Computed values

With PBEsol, we obtain for 24R-SiC a calculated width of the largest electronic gap close to EF of 1.604 eV and a calculated occupied-unoccupied gap of 1.604 eV. As measured, it has a band gap of 2.73 eV (24R).
Calculations on a neutral Al antisite on the Ga site (Al(Ga)) in Ag2AlGaS4 [I-4, #82] (32-atom cell) with B3LYP yield a calculated width of the largest electronic gap close to EF of 3.158 eV and a calculated occupied-unoccupied gap of 3.158 eV.
With HSE06, we obtain for Mn substituting for Li in LiSiNO [Pca21] (1 in 8) (remark: doubtful) a calculated width of the largest electronic gap close to EF of 2.820 eV.
With PBE, we obtain for As replacing S (As(S)) (next to 2 Cd and 2 Zn) in Cd2ZnS3 [Imm2, #44] (1 in 15) a calculated width of the largest electronic gap close to EF of 0.969 eV and a calculated occupied-unoccupied gap of 0.000 eV.
Calculations on GeSi3C4 [P3m1] with PBE0 yield a calculated width of the largest electronic gap close to EF of 3.648 eV and a calculated occupied-unoccupied gap of 3.648 eV.
With HSE03, we obtain for 6H-CdI2 [P3m1, #156] a calculated width of the largest electronic gap close to EF of 2.953 eV and a calculated occupied-unoccupied gap of 2.953 eV. In the lab, CdI2 (phase not stated) shows a band gap of 3.48 eV.
With LDA, we obtain for rutile SnO2 [P42/mnm, #136] (under -0.8% of biaxial strain in the (001) plane) a calculated width of the largest electronic gap close to EF of 0.699 eV and a calculated occupied-unoccupied gap of 0.699 eV. When unstrained SnO2 (rutile, P42/mnm) is measured, the band gap is 3.6 eV (single crystal).
With PBEsol, we obtain for Cd substituting for Y (site 1 of 2) in Y3InN4 [R-3m] (1 in 12) (remark: doubtful: the moment doesn't fit the electron count, so bands are partly filled on this k-mesh) a calculated width of the largest electronic gap close to EF of 1.048 eV and a calculated occupied-unoccupied gap of 0.000 eV.
With HSE06@PBE, we obtain for Na replacing Li (Na(Li)) in LiNbWO6 [R3, #146] (1 in 4) a calculated width of the largest electronic gap close to EF of 4.361 eV and a calculated occupied-unoccupied gap of 4.361 eV.
With HSE06@PBE, we obtain for the neutral Al vacancy (V(Al)) (site 2 of 2) in SrAl4O7 [C2/c, #15] (24-atom cell) a calculated width of the largest electronic gap close to EF of 3.192 eV, a calculated occupied-unoccupied gap of 1.002 eV, a net spin magnetisation per cell of 3 μ_B and a maximum site-projected spin moment of 0.444 μ_B. As measured, SrAl4O7 (C2/c) has an optical gap of 5.11 eV (powder, doped with 15% Dy3+, combustion synthesis, UV absorption).
With HSE06@PBE, we obtain for β-Si3N4 [P63/m, #176] a calculated width of the largest electronic gap close to EF of 5.719 eV and a calculated occupied-unoccupied gap of 5.719 eV. In experiments on Si3N4 (amorphous), the band gap is 5.0 eV (stoichiometric).
Calculations on TiSiC2 [P3m1, #156] with HSE06 yield a calculated width of the largest electronic gap close to EF of 1.917 eV and a calculated occupied-unoccupied gap of 1.917 eV.
With HSE03, we obtain for a neutral Ge vacancy in GeSiO4 [I-4] (30-atom cell) a calculated width of the largest electronic gap close to EF of 5.094 eV and a calculated occupied-unoccupied gap of 5.094 eV.
With vdW-DF-cx, we obtain for Cd replacing In (Cd(In)) in Ba3In2O5F2 [I4/mmm, #139] (1 in 4) a calculated width of the largest electronic gap close to EF of 1.565 eV and a calculated occupied-unoccupied gap of 0.000 eV.
With r2SCAN, we obtain for Ga3Al3As5Sb [P3m1, #156] a calculated width of the largest electronic gap close to EF of 0.314 eV and a calculated occupied-unoccupied gap of 0.314 eV.
With GFN1-xTB (tight binding), we obtain for Ga substituting for Ge in GeSi4 [C2/m] (1 in 6) a calculated width of the largest electronic gap close to EF of 0.231 eV and a calculated occupied-unoccupied gap of 0.000 eV. Measurements on Si0.8Ge0.2 (alloy, amorphous) find an optical gap of 1.62 eV (film, hydrogenated (a-Si1-xGex:H), glow discharge).
Calculations on Hg replacing Ga (Hg(Ga)) in ordered In0.5Ga0.5Se [P63mc, #186] (under -1.5% of biaxial strain in the (0001) plane, 1 in 8) with r²SCAN+rVV10 (remark: doubtful: the moment doesn't fit the electron count, so bands are partly filled on this k-mesh) yield a calculated width of the largest electronic gap close to EF of 0.933 eV and a calculated occupied-unoccupied gap of 0.000 eV.
With PBE0@PBE, we obtain for the neutral Ta vacancy (V(Ta)) in NaGeTaO5 [C2/c, #15] (32-atom cell) (remark: doubtful) a calculated width of the largest electronic gap close to EF of 2.429 eV.
Calculations on a neutral Cd antisite on the Ga site (Cd(Ga)) in CdGa2O4 spinel (28-atom cell) with PBEsol yield a calculated width of the largest electronic gap close to EF of 0.893 eV and a calculated occupied-unoccupied gap of 0.000 eV. In the lab, undoped CdGa2O4 (Fd-3m) shows a band gap of 3.5 eV (powder, diffuse reflectance).
With B3LYP, we obtain for Mg4ZnCdO6 [Pm, #6] a calculated width of the largest electronic gap close to EF of 4.581 eV and a calculated occupied-unoccupied gap of 4.581 eV.
Calculations on Cl substituting for S (site 2 of 4) in Zn5S4Se [R3m] (6.25% Cl) with r2SCAN yield a calculated width of the largest electronic gap close to EF of 2.031 eV and a calculated occupied-unoccupied gap of 0.000 eV.
Calculations on a neutral Ti vacancy in Cd2TiSnO6 [R3] (40-atom cell) with PBEsol yield a calculated width of the largest electronic gap close to EF of 1.769 eV and a calculated occupied-unoccupied gap of 0.000 eV.
Calculations on Cd substituting for Ga (site 5 of 5) in Ga5AlN6 [P3m1] (1 in 20) with LDA yield a calculated width of the largest electronic gap close to EF of 1.742 eV and a calculated occupied-unoccupied gap of 0.000 eV.
Calculations on ordered Mg0.5Zn0.5O [P3m1, #156] (under +2.4% of biaxial strain in the (0001) plane) with revTPSS yield a calculated width of the largest electronic gap close to EF of 1.642 eV and a calculated occupied-unoccupied gap of 1.642 eV. In the lab, Mg0.5Zn0.5O (alloy) shows a band gap of 4.5 eV (film).
With WC, we obtain for ScInO3 [P63/mmc, #194] a calculated width of the largest electronic gap close to EF of 2.255 eV and a calculated occupied-unoccupied gap of 2.255 eV.
Calculations on a neutral F vacancy (site 2 of 3) in MgZn3F8 [Immm] (36-atom cell) with r2SCAN (remark: doubtful: a missing or small moment may come from starting with too little spin, or none) yield a calculated width of the largest electronic gap close to EF of 3.557 eV and a calculated occupied-unoccupied gap of 0.000 eV.
With HSE06@PBE, we obtain for Tl4GeSnF12 [P-3m1] a calculated width of the largest electronic gap close to EF of 5.148 eV and a calculated occupied-unoccupied gap of 5.148 eV.
With HSE06, we obtain for a two-dimensional (2D) nanosheet of PdSeO3 a calculated width of the largest electronic gap close to EF of 2.935 eV and a calculated occupied-unoccupied gap of 2.935 eV.
Calculations on MgPb2S2Se [C2/m, #12] with LDA yield a calculated width of the largest electronic gap close to EF of 0.353 eV and a calculated occupied-unoccupied gap of 0.353 eV.
With PBE, we obtain for Sb replacing Mg (Sb(Mg)) in spinel MgRh2O4 [Fd-3m, #227] (1 in 4) a calculated width of the largest electronic gap close to EF of 0.280 eV and a calculated occupied-unoccupied gap of 0.000 eV.
Calculations on Sb replacing Ti (Sb(Ti)) in dolomite-type BaB2TiO6 (1 in 4) with HSE06 yield a calculated width of the largest electronic gap close to EF of 2.853 eV, a calculated occupied-unoccupied gap of 0.985 eV, a net spin magnetisation per cell of 0.998 μ_B and a maximum site-projected spin moment of 0.322 μ_B.
With PBE0, we obtain for InAl5P6 [P3m1, #156] a calculated width of the largest electronic gap close to EF of 2.453 eV and a calculated occupied-unoccupied gap of 2.453 eV.